AlTaN2O(010) surface (Cc), 6.1 Å thick film by B3LYP -> electron affinity χ 3.26 eV
SrCaPCl (P4/mmm) by MACE-MPA-0+D3(BJ) (machine-learned potential) -> mean atomic volume 26.5 Å³ per atom
HfZrO4 (Pc), neutral Hf vacancy, 24-atom cell by DFT (PBEsol) -> average outward displacement of the defect's nearest neighbors 0.264 Å, largest displacement magnitude among host-lattice atoms 0.932 Å
Na2CuW2O8 (P-1) by SevenNet-0 (machine-learned potential) -> mean atomic volume 12.9 Å³ per atom
Y3AlN4 (R-3m), (11-20) surface, 5.0 Å film by DFT (PBE) -> electron affinity χ 2.80 eV
ZrSiO4(110) surface (F-43m), 8.8 Å thick film by DFT (PBE) -> VBM depth below vacuum 5.88 eV
GaSe (P63/mmc), (10-10) surface, 13.3 Å film by r2SCAN meta-GGA -> work function 4.93 eV; vs observed: GaSe (P-6m2): work function = 5.2 eV (ultraviolet photoemission in ultrahigh vacuum)
SnPtS2Se2 (C2/m), sheet, thickness 1 layer by DFT-LDA -> theoretical E_gap 1.12 eV
ScAlN2 (C2/m) by r2SCAN meta-GGA -> theoretical density 4.156 g/cm^3, mean NN distance 2.108 Å, length of lattice vector a 15.78 Å, lattice constant b 3.036 Å, unit-cell edge length c 5.295 Å, angle β between the conventional lattice vectors a and c 109.2 deg
hexagonal Na3Bi(10-10) surface (P6_3/mmc), 4.7 Å thick film by DFT-LDA -> theoretical E_gap 0.20 eV; vs observed: Na3Bi (P63/mmc): band gap = 0.3 eV (film, 2 layers, 5 K, scanning tunnelling spectroscopy)
K4Zn3CdO6 (P1) by MACE-MPA-0 (machine-learned potential) -> mean atomic volume 16.6 Å³ per atom
beta-MgCl2, Ag_Mg, site fraction 1/9 by PBE+D3(BJ) -> substitution energy E_sub 5.05 eV
PbSnSSe (R3m), (11-20) surface, 8.4 Å film by DFT (PBEsol) -> VBM depth below vacuum 4.49 eV
Sn3Ge9Si4 (P3m1) by PET-OMAD-S (machine-learned potential) -> shear modulus (VRH average) 33.08 GPa, Young's modulus (Voigt–Reuss–Hill average) 84.20 GPa, C11 107.3 GPa, C12 41.17 GPa, C13 32.84 GPa, C33 127.3 GPa
GeSi9 (Cm), neutral Ge-on-Si antisite (site 2 of 9), 30-atom cell, Ge-rich by DFT (PBEsol) -> ΔEf 0.03 eV
Sb4S3Te3 (Cm), sheet, thickness 1 layer by MACE-MPA-0+D3(BJ) (machine-learned potential) -> cleavage energy Ecl 0.46 J/m^2